crystal & symmetry & system & method & remark & result & experiment \\
\hline
Ru2CaSrO6 & C2/m & - & SevenNet-0 (machine-learned potential) & - & volume per atom 12 Å³/atom & - \\
Al3Ag3Co2 & P4/mmm & under 10 GPa pressure & WC & - & density of electronic states g(E) within roughly 0.2 eV on either side of the Fermi level 0.443 states/eV per atom; DOS spin polarization near EF 9.12 %; largest local spin magnetic moment μ_spin 0.428 Bohr magnetons & - \\
TaAlN2O & P4mm & under 10 GPa pressure & PBEsol & - & hole effective mass (harmonic mean over directions) 0.928 m0; Hill shear modulus 61.15 GPa; modulus of elasticity (Hill average) 161.8 GPa; elastic stiffness constant C11 315.9 GPa; elastic stiffness constant C12 104.0 GPa & - \\
Ag2Au6Mn & C2/m & under biaxial strain of -2.4% in the (100) plane & r2SCAN & - & density of electronic states g(E) within roughly 0.2 eV on either side of the Fermi level 0.267 states/eV per atom; largest local spin magnetic moment μ_spin 4.380 Bohr magnetons; average in-plane stress (tensile positive) -3.333 GPa & - \\
Pd2Co4Fe2Mn & P3m1 & - & rVV10 & - & total magnetic moment per atom 1.3 Bohr magnetons per atom & - \\
Sn2Co3Sb & P4/mmm & - & HSE06 & doubtful: it includes the strain energy of another functional's geometry & E_f 0.2 eV per atom & - \\
CSe2 & P4_2/mnm & under 3 GPa pressure & LDA & - & lowest optical phonon frequency at Γ (imaginary shown as negative) 37.09 1/cm & - \\
Hf3PdSi3 & C2/m & - & r2SCAN & - & density of electronic states g(E) within roughly 0.4 eV on either side of the Fermi level 0.384 states/eV per atom & - \\
RnF3 & P2_1/c & in the XeF3 lattice & HSE06+D3 & - & calculated energy band gap 4.5 eV & - \\
Pt2TiSe5Te & P3m1 & - & r2SCAN+rVV10 & - & B0 38 GPa & - \\
NbTa3Al4O16 & C2 & - & r2SCAN & - & average distance from the Al site to its 6 nearest neighbors 1.931 Å & - \\
C6H13ClN2 & Cmc2_1 & under 3 GPa pressure & r2SCAN+D3(BJ) & - & volume per atom 7 Å³/atom & C6H13ClN2 (Cmc21) at ambient pressure: volume 8.37 Å³/atom (120 K, diffraction) \\